Computed values

With DFT (r2SCAN), we obtain for In5Rh (Pmma) an electronic density of states near the Fermi level (within about 0.4 eV) of 0.340 states/eV per atom.
With hybrid DFT (HSE06), we obtain for the Zr_Hf defect in AlAuHfNi (P-3m1) (substituted fraction x = 1/8) an electronic density of states near the Fermi level (within about 0.4 eV) of 0.328 states/eV per atom.
Calculations on a neutral O vacancy (site 1 of 4) in V2TaNbO8 (Cmm2) (24-atom cell) with DFT (r2SCAN) yield an electronic density of states near the Fermi level (within about 0.4 eV) of 0.232 states/eV per atom, a degree of spin polarisation around E_F of 95.71 %, a total spin moment m_s of the cell of 10 Bohr magnetons and a largest atomic spin magnetic moment of 2.140 Bohr magnetons.
When O2Sn (Pbcn) is measured, the band gap is 3.74 eV (film, optical transmission). Calculations on the Mn_Sn defect in columbite-type O2Sn (12.5% Mn-doped) with DD-RSH-CAM yield a calculated largest energy gap near the Fermi level of 4.795 eV, a calculated HOMO-LUMO energy gap ΔE_HL of 4.795 eV, a total spin moment m_s of the cell of 3 Bohr magnetons and a largest atomic spin magnetic moment of 3.076 Bohr magnetons.
Calculations on a sheet of Ga2InTe3 with hybrid DFT (HSE06) yield a VBM depth below vacuum of 5.45 eV.
Calculations on a neutral Pd vacancy (site 1 of 2) in Pd2SnTe3Se3 (Cm) (27-atom cell) with DFT-PBEsol yield an electronic density of states near the Fermi level (within about 0.4 eV) of 0.482 states/eV per atom.
With GAM, we obtain for a neutral N interstitial in Mg2Au4AgZn (P4/mmm) (32-atom cell, from the pure elements) (remark: doubtful: it includes the strain energy of another functional's geometry) an E_form of 3.63 eV.
Calculations on the P_S defect in Hg3SSeTe (Imm2) (substituted fraction x = 1/5) with DFT (r2SCAN) yield a lattice constant a of 4.406 angstrom, a b of 4.401 angstrom, a unit cell dimension c of 18.61 angstrom, an average bond length at the dopant site (4 nearest neighbors) of 2.477 angstrom and an atomic volume change ΔΩ/Ω_0 of -0.538 %.
With MS2, we obtain for C3Si7Sn2 (Cm) an electronic density of states near the Fermi level (within about 0.4 eV) of 0.152 states/eV per atom.
Calculations on the V_Mn^{0} defect in MnO2 (Pnnm) (calculated in a cell of 24 atoms) with BEEF-vdW yield an electronic density of states near the Fermi level (within about 0.4 eV) of 0.471 states/eV per atom, a degree of spin polarisation around E_F of -15.49 %, a total spin moment m_s of the cell of 3.719 Bohr magnetons and a largest atomic spin magnetic moment of 2.336 Bohr magnetons.
With rev-vdW-DF2, we obtain for a sheet of AgP2BiSe6 (R-3) (1 layer) a m_h* (harmonic average over directions) of 0.945 mₑ.
Calculations on the Bi_Se defect in ordered Mg0.5Zn0.5Se0.5Te0.5 (R3m) (substituted fraction x = 1/16) with PBEsol+D3(BJ) yield a total spin moment m_s of the cell of 1 Bohr magnetons and a largest atomic spin magnetic moment of 0.428 Bohr magnetons.
With DFT (r2SCAN), we obtain for ordered Mn3Ge0.5Sn0.25Si0.25 (Fm-3) (remark: doubtful: the cells may be in different spin or electronic states, so their differences needn't come from the stated change) an E_mix (ref. Mn6GeSi and Mn6GeSn, both Pm-3) of -51.56 meV atom⁻¹.
Calculations on ordered CaLaAl0.5Ga0.5S4 (Pm) with DFT (r2SCAN) yield an electron band mass of 0.58 mₑ.
With HSE12s, we obtain for the Rh_La^{0} defect in LaRh4Si4Y (P4/mmm) (calculated in a cell of 40 atoms) an electronic density of states near the Fermi level (within about 0.4 eV) of 0.316 states/eV per atom.
With DFT (r2SCAN), we obtain for Au2GaLaSn (P4/nmm) an atomic volume of 22.5 Å³ per atom.